Calculated properties

PET-OMat-S (machine-learned potential) run on Zr₂Sn (I4/mmm, no. 139) finished: volume per atom = 22.6 A^3/atom
DFT (PBEsol) run on tungsten dioxide (Fm-3m, no. 225), at 5 GPa finished: volume per atom = 9.6 A^3/atom; vs experimental value: WO2 (P21/c) at ambient pressure: volume = 11.09 Å³/atom (diffraction)
r2SCAN meta-GGA run on 4H-silicon carbide (P6₃mc, no. 186) finished: volume per atom = 10.3 A^3/atom; vs experimental value: SiC (R3m): volume = 10.33 Å³/atom (diffraction)
DFT (PBEsol) run on Ga₄BAs₃Sb₂ (R3m, no. 160) finished: volume per atom = 23.1 A^3/atom
r2SCAN+D4 run on Zn₄S₃Se (Pmm2, no. 25) finished: volume per atom = 20.1 A^3/atom
r2SCAN+D3(BJ) run on SbN₂SeS (C2/m, no. 12) finished: volume per atom = 24.1 A^3/atom
optB88-vdW run on zinc silicate (Cmmm, no. 65) finished: volume per atom = 10.0 A^3/atom; vs experimental value: Zn2SiO4 (R-3): volume = 12.42 Å³/atom (diffraction)
r2SCAN+D3(BJ)-ATM run on CdSnPAs (I2₁2₁2₁, no. 24), +1% biaxial strain in the (100) plane finished: volume per atom = 26.8 A^3/atom
DFT (PBEsol) run on NiCuTe (F-43m, no. 216) finished: volume per atom = 16.1 A^3/atom
LAK run on gallium niobate (F-43m, no. 216) finished: volume per atom = 25.9 A^3/atom; vs experimental value: GaNbO4 (C2): volume = 12.59 Å³/atom (diffraction)
DFT (PBEsol) run on BaZnO2 (Cmcm), -1% biaxial strain in the (001) plane finished: volume per atom = 15.1 A^3/atom; vs experimental value: unstrained BaZnO2 (P3121): volume = 17.00 Å³/atom (diffraction)
HSE12s run on Ba₂Sr₂ZnCd (Amm2, no. 38) finished: volume per atom = 43.7 A^3/atom
r2SCAN+D3(BJ)-ATM run on Zn₈S₆TeSe (Pm, no. 6) finished: volume per atom = 20.7 A^3/atom
r2SCAN+D3(BJ) run on TiSnPtS₆ (P3m1, no. 156) finished: volume per atom = 20.4 A^3/atom
r2SCAN meta-GGA run on BaTiAsPS₈ (P3, no. 143) finished: volume per atom = 22.8 A^3/atom
HSE06 hybrid DFT run on zircon-type scandium vanadate finished: volume per atom = 11.7 A^3/atom; vs experimental value: volume = 11.72 Å³/atom (diffraction)
r2SCAN+rVV10 run on BaTcN₃ (Cmcm, no. 63) finished: volume per atom = 16.0 A^3/atom
rVV10 run on TiTaSnSe6 (P3m1) finished: volume per atom = 24.2 A^3/atom
DFT (PBEsol) run on CsRbTe (F-43m, no. 216) finished: volume per atom = 53.7 A^3/atom
GFN1-xTB (tight binding) run on InGa₃N₃As (Cm, no. 8), +1% biaxial strain in the (010) plane finished: volume per atom = 16.1 A^3/atom
DFT (PBEsol) run on Co3Si (Fm-3m) finished: volume per atom = 10.4 A^3/atom
DFT (PBEsol) run on InAl₃N₄ (Pm, no. 6), -1% biaxial strain in the (010) plane finished: volume per atom = 11.5 A^3/atom
PET-OMat-S (machine-learned potential) run on Y₃IrNi₂Al₃ (P-62m, no. 189) finished: volume per atom = 18.7 A^3/atom
SCAN run on Au₃AsSe₄ (P-43m, no. 215) finished: volume per atom = 21.8 A^3/atom